Computed values

Al4MgAs4S (R3m, rhombohedral); HSE06 hybrid DFT; theoretical E_g (direct) 2.59 eV; theoretical band gap in the presence of spin-orbit coupling 1.85 eV
DyPt3Si2 (C2/m); r2SCAN meta-GGA (remark: 4f moments left out); magnetic moment 0.00 μB/atom
calcium iridate (P21/c, monoclinic), pH: 7; a Pourbaix diagram (r2SCAN, with tabulated energies of ions and oxides); Gibbs free energy relative to the stable Pourbaix phases at 1.23 V and pH 7 0.30 eV per atom; fraction of non-O, non-H atoms dissolved or released as gas at pH 7 and 1.23 V 50 %; PBR based on oxygen-containing solid products (pH 7, 1.23 V) 0.6
Zr3MgCeN6 (Cmc21, orthorhombic), pair: Mg Zr; a learned potential, in random cells that it relaxed and DFT didn't; MLIP ordering energy (MLIP-relaxed cells, no DFT relaxation) 15 meV per atom
HfSc3C2 (P-3m1, trigonal); DFT-LDA (remark: the magnetic order is undecided); magnetic moment 0.10 μB/atom
AlAg5S4 (I-4, tetragonal), element: Ag, temperature: 600, vacancies: 0; PET-MAD corrected by r2SCAN, by classical dynamics; log Ag tracer diffusivity (or upper bound) in the defect-free crystal at 600 K -7.04 log₁₀ of cm²/s; log₁₀ Ag-ion conductivity (or upper bound) of the defect-free crystal at 600 K from MD with a DFT-corrected potential -1.98 S/cm
(11-21)-oriented C14 zirconium dialuminide surface; r2SCAN meta-GGA; surface formation energy 1.83 J m-2
GdGeBO5 (P21/c); r2SCAN meta-GGA (remark: the magnetic order is undecided); magnetic moment 0.00 μB/atom
BaSe2 (I4/mcm); r2SCAN+rVV10; crystal density 5.25 g/cm3; energy above the convex hull of competing phases 12 meV per atom; cohesive energy of the solid 4.17 eV per atom; vs experiment: BaSe2 (ThC2 type, C2/c): density 4.94 g/cm³ (X-ray diffraction)
ordered Cs0.5Na0.5Sn0.25Si2.75As2.5P0.5 (P1, triclinic); r2SCAN meta-GGA; shear modulus μ 13 GPa; Young's modulus E 34 GPa
(0001)-oriented hcp silver surface (P63/mmc, hexagonal); r2SCAN meta-GGA; surface formation energy 0.92 J m-2; vs experiment: Ag (Fm-3m): mean surface energy 1.14 J/m² (crystal-vapour)
Pt3Mo8Ti11Sc2B24 (Pmmm, orthorhombic); r2SCAN meta-GGA; E_form -0.93 eV per atom
RbSbO3 (Pnn2, orthorhombic); r2SCAN+rVV10; theoretical E_gap 2.68 eV
(012)-oriented copper(II) gallate surface (P21/m, monoclinic); r2SCAN+U+rVV10; surface formation energy 1.75 J m-2
GaSiHS (Pnma, orthorhombic); HSE06 hybrid DFT; theoretical E_gap 2.78 eV
(110)-oriented Nb4Sc4Ba7RbO24 surface (P-43m, cubic); r2SCAN meta-GGA; surface formation energy 1.37 J m-2
BiPb3Te4 (Pm-3m, cubic); r2SCAN+rVV10; shear modulus μ 16 GPa; Young's modulus E 43 GPa
Rh4ZrSc3SbTe3 (P-43m, cubic); r2SCAN meta-GGA; bulk modulus 126 GPa
AgBi2O6P (Pna21, orthorhombic); r2SCAN+rVV10; atomic volume 14.3 Å³/atom
In2S (P63/mmc); r2SCAN meta-GGA; atomic volume 26.0 Å³/atom
Al2SrTe4 (I422, tetragonal); r2SCAN+rVV10; E_form -0.99 eV per atom
LiSi2N3 (Cc, monoclinic), hydrogen interstitial (H_i); r2SCAN meta-GGA; binding energy for single-H insertion -2.92 eV; lattice volume expansion due to a single hydrogen interstitial 2.8 Å^3; M_tot(host cell + one H atom) − M_tot(host cell) 1 μ_B
Tc15Th8Si16 (P-4m2, tetragonal), ISPIN = 1; r2SCAN meta-GGA; atomic volume 18.1 Å³/atom
AlPtLi2 (F-43m, cubic); r2SCAN meta-GGA; magnetic moment 0.00 μB/atom
Sr2BiTaO6 (P21/c), (100) surface, against: Si; HSE06, as a correction to r2SCAN+rVV10 (remark: about 0.6 eV less on a face of like energy); HSE06 ionization potential 4.83 eV; electron affinity χ calculated with HSE06 1.32 eV
PtKO3 (Pn-3, cubic); r2SCAN meta-GGA; energy cost of O2 loss 0.06 eV per molecule; first-step weight loss due to O2 release 2.3 %
Zr15Ag2Hg2Sb (R-3c), (01-18) surface; r2SCAN+rVV10; surface formation energy 2.02 J m-2
Ir5Si11 (Im-3m); r2SCAN meta-GGA; magnetic moment 0.00 μB/atom
Ta2LiB6 (P6/mmm, hexagonal); r2SCAN meta-GGA; atomic volume 8.8 Å³/atom
(112)-oriented TaMnN2 surface (Cmcm, orthorhombic); r2SCAN+rVV10; surface formation energy 2.29 J m-2
SrYSi2Te6 (R3); r2SCAN+rVV10; shear modulus μ 6 GPa; Young's modulus E 16 GPa
CaCN2 (P63/mmc); r2SCAN+rVV10; crystal density 2.32 g/cm3; energy above the convex hull of competing phases -448 meV per atom; cohesive energy of the solid 5.93 eV per atom; vs experiment: CaCN2 (R-3m): density 2.29 g/cm³ (given as specific gravity)